Formula	Symmetry	Case	Theory	Result	expt.
NbVN2	P-6m2	(11-20) surface, 4.3 Å film	DFT-PBE	surface energy 2.80 J/m2	-
ilmenite-type LN	-	(0001) face, t_film = 14.2 Å	HSE06@PBE	electron affinity 1.97 eV	LiNbO3 (R3c): electron affinity 1.5 eV
Zn5Li	P-62m	-	PET-MAD-S 1.6 (machine-learned potential)	bulk modulus 68 GPa	-
ordered SrSe0.25S0.75	Pm-3m	-	DFT-PBE	static permittivity 12.3	-
InBP2	R3m	(11-20) face, t_film = 7.3 Å	r2SCAN+rVV10	electron affinity 4.41 eV	-
Zn2CdSSe2	Cm	(010) face, t_film = 4.1 Å	DFT-PBE	ionization energy 5.89 eV	-
Ca2N	R-3m	-	DFT (r2SCAN)	volume 24.1 Å³/atom	volume 24.02 Å³/atom (298 K, diffraction)
AlBNP	P3m1	-	HSE06@PBE	calculated band gap 2.12 eV	-
Nb4CN3	Fmm2	neutral Nb vacancy (next to 2 C and 4 N), 24-atom cell, from the pure elements	PET-OMat-S (machine-learned potential)	defect formation energy 4.59 eV	-
Ga2AlLi3O6	C2/m	-	DFT-PBEsol	density 4.560 g/cm³; mean distance to the nearest neighbour 1.985 Å; lattice constant a 4.989 Å; lattice constant b 8.640 Å; lattice constant c 5.068 Å; β of the conventional cell 109.2 °	-
CsCl-type caesium hydride	Pm-3m	(110) face, t_film = 10.9 Å	DFT (r2SCAN)	ionization energy 2.99 eV	-
CdMgGe2As4	I-4	-	PET-OMat-S (machine-learned potential)	bulk modulus 50 GPa	-
ZnMg2Si3N6	Cm	-	PBE+D3(BJ)	energy of mixing from ZnSiN2 and MgSiN2 in the R3m structure -9.814 meV/atom	-
PdHfSi	Pnma	-	PET-MAD-S 1.6 (machine-learned potential)	energy of formation -0.98 eV/atom	-
MnRuP2	Pmn21	-	DFT-PBEsol	lattice constant a 2.950 Å; lattice constant b 5.447 Å; lattice constant c 6.011 Å; density 7.496 g/cm³; mean distance to the nearest neighbour 2.291 Å; shortest distance between two atoms 2.276 Å	-
ordered In0.5Ga1.5O3	Pc	-	DFT-PBE	energy of mixing from In2O3 and Ga2O3 in the Pbcn structure 15.39 meV/atom	-
BiSb3Se2Te4	Cm	sheet, 2-layer	DFT (LDA)	mean electron mass 0.08 m_e	-
Heusler MnCo2Si	Fm-3m	(110) surface, 7.9 Å film	DFT-PBEsol	density of states within about 0.2 eV of the Fermi level 0.704 states/eV per atom; spin polarisation near the Fermi level 18.02 %; largest spin moment on one atom 3.248 μB	-
ordered ZnS0.8Se0.2	R3m	(11-20) face, t_film = 5.8 Å	DFT-PBE	electron affinity 3.65 eV	-
Fe8WMoHf2	P3m1	-	PET-OMat-S (machine-learned potential)	energy of formation -0.12 eV/atom	-
LaLuO3	Pnma	(001) surface, 5.8 Å film	MACE-MPA-0 (machine-learned potential)	surface energy 1.17 J/m2	-
ordered In0.5Al0.5N	P3m1	(11-20) face, t_film = 8.3 Å	DFT-PBEsol	ionization energy 5.36 eV	-
ordered Si0.5Ge0.25Sn0.25	P3m1	-	DFT (r2SCAN)	density of states within about 0.4 eV of the Fermi level 0.050 states/eV per atom	-
GaAl2As3	Imm2	(010) surface, 6.0 Å film	HSE06@PBE	electron affinity 4.68 eV	-